Computed values

With DFT-r2SCAN, we obtain for monoclinic BaF₄ (#11) an average volume per atom of 14.1 Å^3/atom.

Experimentally, RbZn4As3 (P4/mmm) has a volume of 22.52 Å³/atom (200 K, diffraction). With DFT-r2SCAN, we obtain for tetragonal RbZn₄As₃ (#123) an average volume per atom of 22.4 Å^3/atom.

Calculations on Cu2Al2TeSe3 (C2) with DFT-r2SCAN yield an average volume per atom of 23.0 Å^3/atom.

Calculations on monoclinic Bi₂ZnO₄ (#12) with DFT-r2SCAN yield an average volume per atom of 15.1 Å^3/atom.

In experiments on KNd(SO4)2 (P-1), the volume is 13.70 Å³/atom (diffraction). Calculations on triclinic KNd(SO₄)₂ (#2) with DFT-r2SCAN yield an average volume per atom of 13.2 Å^3/atom.

Measurements on Na2Al2O(BO3)2 (P-31c) find a volume of 11.78 Å³/atom (diffraction). With DFT-r2SCAN, we obtain for trigonal Na₂Al₂O(BO₃)₂ (#163) an average volume per atom of 11.8 Å^3/atom.

Experimentally, NbTe2 (C2/m) has a volume of 26.20 Å³/atom (diffraction). Calculations on monoclinic niobium(IV) telluride with r2SCAN+rVV10 yield an average volume per atom of 26.6 Å^3/atom.

With DFT-r2SCAN, we obtain for rhombohedral Li₄Y₃BiSe₈ (#166) an average volume per atom of 23.5 Å^3/atom.

Calculations on trigonal Cs₂LiScI₆ (#164) with r2SCAN+rVV10 yield an average volume per atom of 39.7 Å^3/atom.

When NaTaO3 (Pnma) is measured, the volume is 12.54 Å³/atom (diffraction). Calculations on orthorhombic perovskite sodium metatantalate (#62) with DFT-r2SCAN yield an average volume per atom of 11.7 Å^3/atom.

When Zr3O (R-3c) is measured, the volume is 17.83 Å³/atom (diffraction). With DFT-r2SCAN, we obtain for rhombohedral Zr₃O (#167) an average volume per atom of 18.0 Å^3/atom.

Calculations on rhombohedral MgCd₄Te₅ (#160) with r2SCAN+rVV10 yield an average volume per atom of 34.4 Å^3/atom.